When MgLaZn2Ga [I-4m2] is calculated with DFT (PBEsol) (remark: without LO-TO splitting), the top optical phonon is 256 cm-1. When V2TaNbC4 [P2/m] is calculated with DFT (PBEsol) (remark: without LO-TO splitting), the top optical phonon is 713 cm-1. When TiMo5IrAg [Pmm2] is calculated with PET-MAD-S 1.6 (machine-learned potential) (remark: without LO-TO splitting), the top optical phonon is 294 cm-1. When O<sub>6</sub>PPbPt [P312, #149] (in the PtPbAsO<sub>6</sub> lattice) is calculated with hybrid DFT (HSE06) (remark: without LO-TO splitting), the top optical phonon is 705 cm-1. We ran DFT (PBEsol) on CuZn5 [R32] (remark: without LO-TO splitting) and found that its top optical phonon is 234 cm-1. When Sr2CdO3 [Immm] is calculated with DFT (r2SCAN) (remark: without LO-TO splitting), the top optical phonon is 405 cm-1. When GeNi<sub>2</sub>Sc<sub>2</sub>Si [P-6m2, #187] is calculated with PET-OMat-S (machine-learned potential) (remark: without LO-TO splitting), the top optical phonon is 345 cm-1. When AlGaSe2 [Cm] (on the lattice of AlGaTe2) is calculated with PET-OMat-S+D3(BJ) (machine-learned potential) (remark: without LO-TO splitting), the top optical phonon is 372 cm-1. When Pt7Ni [Fm-3m] (+2% biaxial strain in the (001) plane) is calculated with MEAM (force field) (remark: without LO-TO splitting), the top optical phonon is 202 cm-1. Experiment gives Zn2SnO4 (inverse spinel, Fd-3m) a highest zone-centre phonon of 667 cm⁻¹ (ceramic, 300 K, Raman spectroscopy). When zinc orthostannate (Zn<sub>2</sub>SnO<sub>4</sub>) [Cmmm, #65] is calculated with MACE-MPA-0 (machine-learned potential) (remark: without LO-TO splitting), the top optical phonon is 616 cm-1. When Ge<sub>4</sub>P<sub>4</sub>Ru [P1, #1] ((001) biaxial strain, ε = +3%) is calculated with hybrid DFT (HSE06) (remark: without LO-TO splitting), the top optical phonon is 411 cm-1. When tetragonal IrV ((100) biaxial strain, ε = -0.5%) is calculated with MACE-MPA-0 (machine-learned potential) (remark: without LO-TO splitting), the top optical phonon is 225 cm-1. As measured, unstrained TiO2 (rutile, P42/mnm) has a highest zone-centre phonon of 826 cm⁻¹ (single crystal, B2g mode). When baddeleyite-type TiO2 [P21/c] (-1.5% biaxial strain in the (001) plane) is calculated with hybrid DFT (HSE06) (remark: without LO-TO splitting), the top optical phonon is 838 cm-1. We ran DFT (PBEsol) on BaCoF<sub>6</sub> [R-3m, #166] (remark: doubtful; without LO-TO splitting) and found that its top optical phonon is 606 cm-1. We ran rVV10 on As<sub>2</sub>CdZn<sub>2</sub> [R-3m, #166] (remark: without LO-TO splitting) and found that its top optical phonon is 184 cm-1. We ran rVV10 on beryllium sulfide (BeS) [P-3m1, #164] (in the BeSe lattice) (remark: without LO-TO splitting) and found that its top optical phonon is 482 cm-1. When Pt<sub>5</sub>Rh [Cmmm, #65] ((010) biaxial strain, ε = -1.5%) is calculated with DFT (r2SCAN) (remark: without LO-TO splitting), the top optical phonon is 207 cm-1. When Fe6Co4NiPt [C2/m] is calculated with PET-OMat-S (machine-learned potential) (remark: without LO-TO splitting), the top optical phonon is 291 cm-1. When Ba3GeSn2O9 [P-3m1] is calculated with HSE03 (remark: without LO-TO splitting), the top optical phonon is 765 cm-1. When AlHg<sub>3</sub>La [I4mm, #107] ((001) biaxial strain, ε = -0.5%) is calculated with DFT (PBEsol) (remark: without LO-TO splitting), the top optical phonon is 310 cm-1. We ran DFT (r2SCAN) on A15 AuTa<sub>3</sub> [Pm-3n, #223] (+0.5% [001] uniaxial strain) (remark: without LO-TO splitting) and found that its top optical phonon is 224 cm-1. When BaBi<sub>10</sub>Sr [C2/m, #12] (+4.5% [010]/[100] shear strain) is calculated with DFT (r2SCAN) (remark: doubtful: it relaxed to a cell whose proportions differ from the given one's by over 8%; without LO-TO splitting), the top optical phonon is 129 cm-1. When ScRhNi2 [#123] (on the lattice of ScRhPt2) is calculated with hybrid DFT (HSE06) (remark: without LO-TO splitting), the top optical phonon is 205 cm-1. We ran DFT (PBEsol) on vanadium diboride (VB<sub>2</sub>) [R-3m, #166] (under uniaxial strain of +1.6% in the [0001] direction, other dimensions fixed) (remark: without LO-TO splitting) and found that its top optical phonon is 1003 cm-1.